1. TaNbW₂Se₈ (P6̄m2, no. 187), -1.5% [112̄0] uniaxial strain: GFN1-xTB (tight binding) density of states within about 0.4 eV of the Fermi level 0.525 states/eV per atom, energy relative to the unstrained cell 1.545 meV/atom, uniaxial stress, positive in tension -1.752 GPa
2. In₃P₂As (Cc, no. 9), -0.5% [001] uniaxial strain: PBE0@PBE computed smallest direct gap 1.606 eV
3. VPtTe₄ (P2/m, no. 10), biaxial ε_∥ = -2%, (001) plane: PBE+D3(BJ) volume 24.1 Å³ per atom
4. Ta₂O₅ (ditantalum pentoxide) (Cm, no. 8), +3% [001] uniaxial strain: HSE06@PBE computed smallest direct gap 4.934 eV; vs expt.: unstrained Ta2O5 (Amm2): band gap 4.0 eV (powder, diffuse reflectance)
5. C15 ZrFe₂ (Fd3̄m, no. 227), -2.25% [110] uniaxial strain: EAM (force field) volume 13.5 Å³ per atom; vs expt.: unstrained ZrFe2 (Fd-3m): volume 14.83 Å³/atom (diffraction)
6. AlBSb2 (Amm2): PBE+D3(BJ) density 5.386 g/cm³, mean distance to the nearest neighbour 2.392 Å, lattice constant a 5.502 Å, lattice constant b 3.619 Å, lattice constant c 26.14 Å, mean distance from the Sb site to its first shell of neighbours 2.348 Å
7. Nb₃Mo₃C₄ (P4mm, no. 99), under an applied pressure of 7.5 GPa: LDA density of states within about 0.2 eV of the Fermi level 0.483 states/eV per atom
8. Fe₂CoPtNi₄ (Pmmm, no. 47), shear strain of +2.25% between the [100] and [010] directions: PBEsol mean distance to the nearest neighbour 2.458 Å, shortest distance from Pt to its first shell of neighbours 2.501 Å, longest distance from Pt to its first shell of neighbours 2.583 Å
9. GaAl2N3 (P3m1), +3% shear strain between [11-20] and [1-100]: PBEsol static dielectric constant 9.0
10. Li₅PS₄Cl₂ (Amm2, no. 38), +0.75% [010] uniaxial strain: rev-vdW-DF2 volume 18.6 Å³ per atom
11. Pb2FeNbO6 (Pmm2), spins alternating (001) planes: B3LYP magnetic moment 0.00 μB per atom
12. Sr₂H₃NO₆ (P6̄2m, no. 189): r2SCAN (remark: doubtful) hole mass (harmonic mean over directions) 4.257 m_e
13. CuZnW₂O₈ (P2, no. 3): PET-OMAD-S (machine-learned potential) lowest optical phonon at the zone centre (negative if imaginary) 88.06 cm⁻¹
14. MgZnSi₂N₄ (Pc, no. 7): PW91 computed band gap 3.39 eV
15. 19H-carborundum, biaxial ε_∥ = +1.2%, (0001) plane: PBE volume 10.7 Å³ per atom; vs expt.: unstrained SiC (P3m1): volume 10.34 Å³/atom (diffraction)
16. BaAl₂ZrO₆ (P2₁/m, no. 11), under an applied pressure of 1.5 GPa: PBEsol hole mass (harmonic mean over directions) 1.409 m_e
17. C11b niobium disilicide: PBE volume 14.8 Å³ per atom; vs expt.: NbSi2 (P6222): volume 14.60 Å³/atom (diffraction)
18. YAg₂P₂ (I4/mmm, no. 139): r2SCAN volume 18.6 Å³ per atom
19. In2AlGaO6 (R3), -1% biaxial strain in the (0001) plane: revPBE volume 11.2 Å³ per atom
20. Sc2BaSnO6 (R3): MACE-MPA-0 (machine-learned potential) elastic constant C44 45.54 GPa, Poisson's ratio (Hill average) 0.299, longitudinal speed of sound in a polycrystal 6.187 km/s, transverse speed of sound in a polycrystal 3.313 km/s, elastic Debye temperature 457.8 K
21. ZrS₂ (zirconium disulphide) (I4₁/amd, no. 141): GFN1-xTB (tight binding) (remark: doubtful: it relaxed to a cell whose proportions differ from the given one's by over 8%) volume 24.0 Å³ per atom
22. HgMgSeTe (R3m, no. 160): RPBE lowest optical phonon at the zone centre (negative if imaginary) 22.21 cm⁻¹
23. SrAl₂HfO₆ (Imm2, no. 44): revPBE (remark: doubtful: it includes the strain energy of another functional's geometry) formation energy -2.94 eV per atom
24. VSnS₄ (P2/m, no. 10), same cell size and shape as VSnSe₄: HSE06 magnetic moment 0.00 μB per atom